Simulation summary

When orthorhombic Cu2S3Sn (100) [No. 36] (film thickness 11.4 Å) is calculated with MS1, the E_vac − E_VBM is 4.89 eV. In the lab, Cu2S3Sn (Cc) shows an ionisation energy of 5.18 eV (powder, photoemission yield spectroscopy).

We ran hybrid DFT (HSE06) on trigonal Cd5Te6Zn (10-10) [No. 157] (film thickness 13.6 Å) and found that its E_vac − E_VBM is 5.78 eV.

We ran HISS on tetragonal La3N6Ta2 (101) [No. 139] (film thickness 7.9 Å) and found that its E_vac − E_VBM is 2.22 eV.

We ran hybrid DFT (HSE06) on orthorhombic GeMg2O4 (010) [No. 55] (film thickness 9.0 Å) and found that its E_vac − E_VBM is 7.57 eV.

When orthorhombic CdCl3FRb2 (010) [No. 71] (film thickness 12.9 Å) is calculated with hybrid DFT (HSE06), the E_vac − E_VBM is 7.07 eV.

When the (100) surface of CdSeO4 [Pmn21] (13.1 Å film) is calculated with HSE06@PBE, the E_vac − E_VBM is 9.24 eV.

When the (100) surface of Ag2CdSiS4 [I-42m] (5.5 Å film) is calculated with HSE12, the E_vac − E_VBM is 6.80 eV.

When orthorhombic AsIn3SSe2 (100) [No. 31] (film thickness 10.3 Å) is calculated with r2SCAN+D3(BJ)-ATM, the E_vac − E_VBM is 5.65 eV.